Computed values

Ba4ZrTiSn2O12 (space group I4/mmm, no. 139)
functional: rigid-ion Morse (force field)
volume: 14 Å3/atom

RhCuF8(100) surface (space group Imm2, no. 44), 6.2 Å slab
functional: DFT (LDA)
net magnetic moment μ: 0.2 μB per atom

zincblende CdS(110) surface, 18.5 Å slab
functional: DFT-PBE
remark: doubtful: it includes the strain energy of another functional's geometry
surface energy γ: 0.4 J/m^2

La2HfZrO7 (space group Imma, no. 74)
functional: DFT-HSE06
remark: doubtful: it includes the strain energy of another functional's geometry
formation energy referenced to the Fd-3m phases of La2Zr2O7 and La2Hf2O7: 0.136 meV atom⁻¹

NaCd(010) surface (space group Pmmn, no. 59), 7.8 Å slab
functional: DFT (LDA)
computed band gap: 0.0 eV

D1a WNi4
functional: DFT-PBEsol
volume: 11 Å3/atom
lab value: volume 11.67 Å³/atom (diffraction)

InGaAlAs3 (space group Imm2, no. 44)
functional: DFT-PBE
remark: doubtful: the gap is so narrow that the bands may be inverted
conduction-band effective mass: 0.02 m0

Ga4P2SbAs (space group I-4, no. 82)
functional: r2SCAN+D3(BJ)-ATM
remark: doubtful
one-third of the trace of the high-frequency dielectric tensor: 11.28
long-wavelength index of refraction (isotropic average): 3.358